Computed values

Formula & Symmetry & Functional & Theoretical VBM–CBM gap [eV] & observed \\
\hline
Ruddlesden-Popper Ba2PbO4 & I4/mmm & HSE06 & 2.45 & band gap 1.45 eV (powder, diffuse reflectance) \\
monoclinic CdCo$_{7}$B$_{16}$O$_{32}$ & C2, no. 5 & r2SCAN+U & 3.21 & - \\
magnesium oxide MgO & - & DD-RSH-CAM & 8.57 & band gap 8.0 eV (NaCl type) \\
tetragonal zinc beryllium selenide ZnBeSe$_{2}$ & I$\bar{4}$2d, no. 122 & DD-RSH-CAM with spin-orbit coupling & 3.90 & - \\